HSE06 hybrid DFT predicts that In3GaAs2Sb2 (C2/m) has a formation energy of -0.01 eV/atom.
r2SCAN meta-GGA predicts that Cd5SSeTe3 (#160) (in the unit cell of Hg5SSeTe3) has a mean distance to the nearest neighbour of 2.708 Å and a mean distance from the Cd site to its 4 nearest neighbours of 2.763 Å.
DFT-LDA predicts that RbCuS (P6$_{3}$/mmc) has a hole mass (harmonic mean over directions) of 0.236 m_e, a shear modulus (Hill average) of 30.59 GPa, a Young's modulus (Hill average) of 77.06 GPa, an elastic constant C11 of 124.2 GPa and an elastic constant C12 of 49.52 GPa.
r2SCAN meta-GGA predicts that ordered Mg$_{0.25}$Cd$_{0.75}$Te (P3m1) ([1$\bar{1}$00] axis strained uniaxially by -1%) has an energy relative to the unstrained cell of 0.413 meV/atom and a uniaxial stress, positive in tension of -0.376 GPa.
r2SCAN meta-GGA gives Sn$_{2}$PbSi$_{5}$ (P$\bar{4}$2m) a lowest optical phonon at the zone centre (negative if imaginary) of 59.93 cm⁻¹.
DFT-LDA predicts that SiGe7 (P-4m2) (-1% uniaxial strain along [110]) (remark: doubtful: the gap is so narrow that the bands may be crossed or inverted) has a calculated smallest direct gap of 0.319 eV.
r2SCAN meta-GGA predicts that ordered HgS$_{0.25}$Te$_{0.75}$ (R3m) (same cell size and shape as Cd$_{4}$STe$_{3}$) has a calculated band gap of 0.00 eV.
PET-OMAD-S (machine-learned potential) predicts that ordered CdS$_{0.25}$Se$_{0.5}$Te$_{0.25}$ (R3m) has a volume of 22.8 Å³/atom.
PBEsol+D3(BJ)+U gives SrCu$_{2}$SiS$_{4}$ (I$\bar{4}$2m) a hole mass (harmonic mean over directions) of 0.702 m_e.
SCAN gives HfTaSi$_{2}$ (P4/mmm) a density of states within about 0.2 eV of the Fermi level of 0.567 states/eV per atom and a mean Fermi velocity of 5.792 10⁵ m/s.
DFT (PBEsol) gives AgCuHgGeS4 (I-4) a lowest optical phonon at the zone centre (negative if imaginary) of 32.72 cm⁻¹ and a lattice thermal conductivity across the c axis at 300 K of 1.315 W/(m K).
vdW-DF-C09 gives CaAlLaGa (F$\bar{4}$3m) a density of states within about 0.2 eV of the Fermi level of 0.768 states/eV per atom and a mean Fermi velocity of 4.501 10⁵ m/s.
RPA@r²SCAN gives ZrZnCu (P$\bar{6}$m2) a formation energy of -0.21 eV/atom.
CHGNet 0.3.0 (machine-learned potential) gives TiTa$_{2}$Nb$_{3}$ (P4/mmm) ([110] axis strained uniaxially by +3%) an energy relative to the unstrained cell of 2.304 meV/atom and a uniaxial stress, positive in tension of 1.505 GPa.
HISS+SOC predicts that ordered GaTe$_{0.75}$Se$_{0.25}$ (Pm) has a calculated band gap of 0.88 eV.
DFT (PBEsol) gives Ti$_{4}$NiAl (I422) (remark: without LO-TO splitting) a highest zone-center phonon of 432 cm-1.
r2SCAN meta-GGA gives Ba2CuNiGe6 (Amm2) (at 2 GPa) a lowest optical phonon at the zone centre (negative if imaginary) of 82.70 cm⁻¹.
N12 predicts that RuPtZnAl (F$\bar{4}$3m) has a formation energy of -0.62 eV/atom.
vdW-DF3-opt2 gives ordered PtGeTe$_{0.5}$S$_{0.5}$ (P2$_{1}$) (P = 10 GPa) a volume of 17.8 Å³/atom.
mBEEF predicts that rutile-type RuO$_{2}$ has a density of states within about 0.2 eV of the Fermi level of 0.488 states/eV per atom.
r2SCAN meta-GGA gives InGaZnO$_{4}$ (R3m) ([11$\bar{2}$0] axis strained uniaxially by -3%) a static dielectric constant of 10.5.
r²SCAN+rVV10 predicts that MnSeF (P3m1) (under +2.25% shear between [11$\bar{2}$0] and [1$\bar{1}$00]) has a density of states within about 0.2 eV of the Fermi level of 0.326 states/eV per atom, a mean Fermi velocity of 3.205 10⁵ m/s, a spin polarisation near the Fermi level of 99.98 %, a largest spin moment on one atom of 3.971 μB, an energy relative to the unstrained cell of 0.563 meV/atom and a shear stress of 0.494 GPa.
DFT (PBEsol) predicts that IrPdMg$_{2}$ (Fm$\bar{3}$m) has a volume of 15.0 Å³/atom.
r2SCAN meta-GGA predicts that ZrO$_{2}$ (Pca2$_{1}$) has a volume of 11.4 Å³/atom. When ZrO2 (Pca21) is measured, the volume is 11.28 Å³/atom (diffraction).
DSH predicts that Ba$_{4}$As$_{2}$HBr (R$\bar{3}$m) has a calculated band gap of 2.55 eV.
r2SCAN meta-GGA predicts that CuSi2 (P4/mmm) has a calculated band gap of 0.00 eV.
HSE06 hybrid DFT predicts that ScSbSe$_{3}$ (P2$_{1}$/m) has a calculated band gap of 1.05 eV.
SevenNet-l3i5 (machine-learned potential) gives Sr$_{2}$SiF$_{8}$ (C2/m) a formation energy of -3.63 eV/atom.
r2SCAN meta-GGA predicts that Au2In2SnSb (R3m) has a formation energy of -0.14 eV/atom.
HSE06 hybrid DFT gives BaSi6N8O (Imm2) (-2.4% biaxial strain in the (001) plane) a calculated smallest direct gap of 5.836 eV.
HSE06 hybrid DFT predicts that PdTeO$_{3}$ (P2$_{1}$/m) (+1% biaxial strain in (001), no Poisson relaxation) has a calculated band gap of 2.15 eV.
rSCAN predicts that CuAu-type CuInSe$_{2}$ ((001) biaxial strain, ε = -3%) has an energy relative to the unstrained cell of 9.513 meV/atom and a mean in-plane stress, positive in tension of -2.146 GPa.